Computed values

When Bi2Ge2Te5 [P3m1, no. 156] is calculated with r²SCAN+D4, the volume is 31.7 Å3/atom.

When BaMo6Se2S6 [R-3, no. 148] is calculated with DFT-PBE, the volume is 20.6 Å3/atom.

We ran DFT-r2SCAN on Ag5(AsO4)2 [P-4] and found that its volume is 14.9 Å3/atom.

When Ra2AgO3 [C2/m, no. 12] is calculated with DFT-r2SCAN, the volume is 19.7 Å3/atom.

We ran r²SCAN+U on Ce5AsTe2F8 [R3m] and found that its volume is 19.1 Å3/atom.

We ran PBE0 on CLYC (Cs2LiYCl6) and found that its volume is 29.3 Å3/atom. In experiments on Cs2LiYCl6 (Fm-3m), the volume is 28.82 Å³/atom (diffraction).

We ran DFT-r2SCAN on Mg3Fe3O8 [R-3m, no. 166] and found that its volume is 10.3 Å3/atom.

When NbGeSb [P4/nmm] is calculated with r²SCAN+rVV10, the volume is 18.9 Å3/atom.

We ran r²SCAN+U on CuVF7 [C2/m, no. 12] and found that its volume is 13.5 Å3/atom.

We ran DFT-r2SCAN on KCuF4 [I4/mcm, no. 140] and found that its volume is 15.3 Å3/atom.

We ran DFT-r2SCAN on defect chalcopyrite CdAl2Se4 and found that its volume is 26.1 Å3/atom. In experiments on CdAl2Se4 (I-4), the volume is 25.20 Å³/atom (diffraction).

We ran r²SCAN+rVV10 on Ba2Cd2P2Te [R-3m, no. 166] and found that its volume is 29.9 Å3/atom.

We ran DFT-r2SCAN on HfTa2Ru2B2 [Cmmm, no. 65] and found that its volume is 13.2 Å3/atom.

We ran DFT-r2SCAN on rhombohedral double perovskite Ba2BiSbO6 and found that its volume is 15.7 Å3/atom. In the lab, it shows a volume of 15.66 Å³/atom (diffraction).

We ran r²SCAN+rVV10 on Hf3B4Bi3 [P-3m1, no. 164] and found that its volume is 17.6 Å3/atom.

When BaSeO4 [Pnma, no. 62] is calculated with r²SCANh, the volume is 15.8 Å3/atom. Measurements on BaSeO4 (Pnma) find a volume of 15.63 Å³/atom (293 K, diffraction).

When Cs3AgCoO4 [P1, no. 1] is calculated with DFT-r2SCAN, the volume is 23.9 Å3/atom.

We ran r²SCAN+rVV10 on half-Heusler YNiSb and found that its volume is 20.9 Å3/atom. In experiments on it, the volume is 20.96 Å³/atom (diffraction).

We ran r²SCAN+U on CrTiO3 [C2, no. 5] and found that its volume is 10.3 Å3/atom.

When MgCrSiO4 [Imma, no. 74] is calculated with r²SCAN+U, the volume is 9.9 Å3/atom.

When CsTaCl6 [C2/c, no. 15] is calculated with r²SCAN+rVV10, the volume is 28.1 Å3/atom.

We ran DFT-HSE06 on cotunnite-type SrH2 and found that its volume is 14.8 Å3/atom. Experimentally, SrH2 (Pnma) has a volume of 14.93 Å³/atom (293 K, diffraction).

When Mn2OCl2 [Fdd2] is calculated with DFT-HSE06, the volume is 18.5 Å3/atom.

We ran r²SCAN+rVV10 on RbCu2I3 [Cmcm, no. 63] and found that its volume is 33.1 Å3/atom.

We ran r²SCAN+D4 on LiOH [R3m, no. 160] and found that its volume is 7.5 Å3/atom. In the lab, LiOH (P4/nmm) shows a volume of 9.08 Å³/atom (diffraction).

When Rb3Ac2Ta3O12 [R3, no. 146] is calculated with DFT-HSE06, the volume is 15.3 Å3/atom.

We ran DFT-r2SCAN on CuPt-ordered GaAlAs2 [R3m, no. 160] and found that its volume is 22.8 Å3/atom.

When Li2BaSnS4 [I-42m, no. 121] is calculated with r²SCANh, the volume is 23.9 Å3/atom.

We ran r²SCAN+rVV10 on COS [R3m, no. 160] and found that its volume is 20.3 Å3/atom.

We ran r²SCAN+U on Co3(BO3)2 [I-43m, no. 217] and found that its volume is 13.1 Å3/atom. Experiment gives Co3(BO3)2 (Pnnm) a volume of 9.49 Å³/atom (diffraction).

When CsNiClF2 [Ama2] is calculated with r²SCAN+U+rVV10, the volume is 21.0 Å3/atom.

We ran r²SCAN+U on Fe3V5O12 [P1, no. 1] and found that its volume is 10.1 Å3/atom.